Simulation summary

Measurements on unstrained Mg3Sb2 (P-3m1) find a volume of 26.18 Å³/atom (diffraction).
Task: estimate the MACE-MPA-0 (machine-learned potential) result for alpha-magnesium antimonide (+2% strain applied along the [11-20] axis).
Answer: mean atomic volume 27 Å³ per atom

As measured, BaS (Fm-3m) has a volume of 32.58 Å³/atom (diffraction).
Q: What does revTPSS give for B1 barium sulfide?
A: The mean atomic volume is 33 Å³ per atom.

Experiment gives unstrained PbSe (Fm-3m) a volume of 28.67 Å³/atom (298 K, diffraction).
Q: What does DFT (PBEsol) give for rock-salt lead selenide (+1.2% strain applied along the [001] axis)?
A: The mean atomic volume is 29 Å³ per atom.

Task: estimate the DFT (PBEsol) result for rhombohedral Ti2VB6 (R-3m).
Answer: mean atomic volume 8 Å³ per atom

Measurements on MgF2 (P42/mnm) at ambient pressure find a volume of 10.87 Å³/atom (diffraction).
Task: estimate the DFT (PBEsol) result for rutile magnesium fluoride (at 9 gigapascals).
Answer: mean atomic volume 10 Å³ per atom

In the lab, BP (F-43m) at ambient pressure shows a volume of 11.77 Å³/atom (diffraction).
Task: estimate the GFN1-xTB (tight binding) result for wurtzite boron phosphide (P63mc) (at 1.5 gigapascals).
Answer: mean atomic volume 12 Å³ per atom

When CdIn2Te4 (I-4) is measured, the volume is 34.10 Å³/atom (diffraction).
Q: What does DFT (LDA) give for defect chalcopyrite cadmium indium telluride (I-4)?
A: The mean atomic volume is 33 Å³ per atom.

Q: What does DFT (PBEsol) give for defect chalcopyrite HgAl2Te4?
A: The mean atomic volume is 32 Å³ per atom.

Experiment gives PbF2 (Fm-3m) a volume of 17.38 Å³/atom (diffraction).
Task: estimate the DFT (PBE) result for cubic lead fluoride (Fm-3m).
Answer: mean atomic volume 18 Å³ per atom

Task: estimate the DFT (PBEsol) result for cubic Sc2NiPd (Fm-3m).
Answer: mean atomic volume 16 Å³ per atom

Q: What does DFT (PBE) give for rock-salt CaSe (Fm-3m) (+2.25% uniaxial strain along [001])?
A: The mean atomic volume is 27 Å³ per atom.

Task: estimate the Stillinger-Weber (force field) result for tetragonal Cd2SSe (P-4m2).
Answer: mean atomic volume 26 Å³ per atom

As measured, Y2O3 (Ia-3) has a volume of 15.07 Å³/atom (298 K, diffraction).
Q: What does PET-OMAD-S (machine-learned potential) give for hexagonal yttrium oxide (P-3m1)?
A: The mean atomic volume is 13 Å³ per atom.

Experimentally, unstrained ZrIr3 (Pm-3m) has a volume of 15.29 Å³/atom (diffraction).
Q: What does revPBE give for L12 ZrIr3 (Pm-3m) (+1.5% biaxial strain parallel to (001))?
A: The mean atomic volume is 16 Å³ per atom.

Task: estimate the DFT (PBEsol) result for cubic WRu2Al (Fm-3m).
Answer: mean atomic volume 14 Å³ per atom

Q: What does PET-MAD-S 1.6 (machine-learned potential) give for trigonal magnesium germanium nitride (P3m1) (+0.8% biaxial strain parallel to (0001))?
A: The mean atomic volume is 12 Å³ per atom.

In experiments on unstrained BN (F-43m), the volume is 5.91 Å³/atom (diffraction).
Task: estimate the GFN1-xTB (tight binding) result for cubic boron nitride (F-43m) (-2% biaxial strain parallel to (110)).
Answer: mean atomic volume 6 Å³ per atom

Experimentally, unstrained ZnSe (F-43m) has a volume of 22.76 Å³/atom (diffraction).
Q: What does PET-OMat-S+D3(BJ) (machine-learned potential) give for zinc-blende ZnSe (+2% biaxial strain parallel to (001))?
A: The mean atomic volume is 23 Å³ per atom.

When unstrained ZnS (F-43m) is measured, the volume is 19.09 Å³/atom (diffraction).
Q: What does PET-OMat-S (machine-learned potential) give for zinc-blende ZnS (F-43m) (+3% biaxial strain in the (001) plane)?
A: The mean atomic volume is 21 Å³ per atom.

In the lab, TaV2 (Fd-3m) shows a volume of 15.29 Å³/atom (diffraction).
Task: estimate the AM05 result for C15 TaV2 (Fd-3m).
Answer: mean atomic volume 15 Å³ per atom

Experiment gives CsCl (Pm-3m) at ambient pressure a volume of 35.04 Å³/atom (diffraction).
Q: What does PET-OMAD-S (machine-learned potential) give for α-cesium chloride (at 1.5 gigapascals)?
A: The mean atomic volume is 31 Å³ per atom.

Q: What does DFT (PBEsol) give for cubic Ti3CdC (Pm-3m)?
A: The mean atomic volume is 15 Å³ per atom.

In the lab, TiB2 (P6/mmm) at ambient pressure shows a volume of 8.55 Å³/atom (diffraction).
Q: What does DFT (PBE) give for AlB2-type TiB2 (P6/mmm) (at 4.5 GPa)?
A: The mean atomic volume is 8 Å³ per atom.

Task: estimate the PET-OMat-S (machine-learned potential) result for hexagonal InCu2Sn (P-6m2).
Answer: mean atomic volume 19 Å³ per atom

Task: estimate the DFT (LDA) result for tetragonal Zn2STe (P-4m2) (+2.4% biaxial strain parallel to (001)).
Answer: mean atomic volume 23 Å³ per atom

Measurements on KCuTe (P63/mmc) find a volume of 28.57 Å³/atom (diffraction).
Task: estimate the PET-OMAD-S (machine-learned potential) result for tetragonal KCuTe (P4/nmm).
Answer: mean atomic volume 26 Å³ per atom

Experimentally, unstrained V (Im-3m) has a volume of 13.82 Å³/atom (diffraction).
Task: estimate the MEAM (force field) result for body-centered cubic vanadium (+1% biaxial strain parallel to (001)).
Answer: mean atomic volume 14 Å³ per atom

Task: estimate the DFT (LDA) result for orthorhombic In3PSb2 (Imm2).
Answer: mean atomic volume 30 Å³ per atom

Task: estimate the DFT (LDA) result for cubic LiAu2Al (Fm-3m).
Answer: mean atomic volume 15 Å³ per atom

Q: What does DFT (r2SCAN) give for NaHgF2 (R-3m)?
A: The mean atomic volume is 16 Å³ per atom.

When TiN (Fm-3m) is measured, the volume is 9.51 Å³/atom (diffraction).
Q: What does DFT (LDA) give for rock-salt titanium nitride (Fm-3m)?
A: The mean atomic volume is 9 Å³ per atom.

When unstrained Mg3NF3 (Pm-3m) is measured, the volume is 10.71 Å³/atom (diffraction).
Task: estimate the DFT (PBE) result for cubic Mg3NF3 (Pm-3m) (+2.4% biaxial strain parallel to (111)).
Answer: mean atomic volume 12 Å³ per atom